| crystal | symmetry | system | expt. | theory | remark | IP [eV] |
|---|---|---|---|---|---|---|
| HfO2 | P42/nmc | (100)-oriented surface, 8.8 Å slab | - | MS2 | - | 5.12 |
| PbCdSeTe | R3m | (11-20) surface, 4.3 Å film | - | HSEsol | - | 5.55 |
| GaAl2Sb3 | Cm | (010) surface, 13.0 Å film | - | PBEsol | - | 4.74 |
| Cd3Se2Te | P3m1 | (11-20)-oriented surface, 4.4 Å slab | - | TPSS | - | 5.59 |
| ZrPtSe2Te2 | - | 2D sheet | - | LDA | doubtful | 5.01 |
| MoSeTe | P63mc | 2D sheet, 2 monolayers | - | r2SCAN+rVV10 | doubtful | 5.74 |
| GeSi2 | Imm2 | (010)-oriented surface, H-terminated 5.9 Å slab | - | PBE+rVV10L | - | 4.88 |
| Ta2O5 | Cmmm | (010)-oriented surface, 13.1 Å slab | - | PBE | - | 5.60 |
| InGaSe2 | R3m | 2D sheet, 3 monolayers | - | r2SCAN+D3(BJ) | doubtful | 5.98 |
| zinc-blende CdS | F-43m | (110) surface, 6.3 Å film | CdS (phase not stated): ionisation energy 6.7 eV (single crystal, (110) face, 1x1 surface) | PBE | - | 5.90 |
| AlSb | - | (110)-oriented surface, 13.2 Å slab | ionisation energy 5.22 eV ((110) face) | HSE06@PBE | - | 5.14 |
| Bi2Te2Se | R-3m | 2D sheet, 2 monolayers | - | LDA | - | 5.29 |
| GaAlAs2 | Cm | (010)-oriented surface, 6.0 Å slab | - | LDA | - | 5.43 |
| Al3NPSb | Cm | (010)-oriented surface, 3.6 Å slab | - | r²SCAN | - | 5.78 |
| BeHgZnTe3 | Cm | (010)-oriented surface, 6.4 Å slab | - | PBE+D3(BJ) | - | 5.16 |
| polar orthorhombic ZrO2 | - | (100)-oriented surface, 7.9 Å slab | - | optB88-vdW | - | 7.32 |
| Sr3CrN3 | P63/m | (0001)-oriented surface, 5.2 Å slab | - | PBE | doubtful | 2.34 |
| HgZnO2 | P3m1 | (11-20)-oriented surface, 6.8 Å slab | - | PBE0+D3(BJ) | - | 7.44 |
| Ga2TeSe | R3m | 2D sheet, 1-layer | - | PBE+D3(BJ) | doubtful | 5.41 |
| BNbO4 | I41/amd | (110)-oriented surface, 8.8 Å slab | - | PBE | - | 7.93 |
| CdGeI4 | Pm | 2D sheet, 3 monolayers | - | vdW-DF-C09 | - | 5.86 |
| GeSnSSe | R3m | (11-20)-oriented surface, 4.0 Å slab | - | HSE06@PBE | - | 5.23 |
| alpha-PbO2-type TiO2 | - | (100)-oriented surface, 9.0 Å slab | TiO2 (phase not stated): ionisation energy 7.3 eV | PBE | - | 7.75 |
| WSSe | P3m1 | 2D sheet, 2 monolayers | - | PBEsol | doubtful | 5.71 |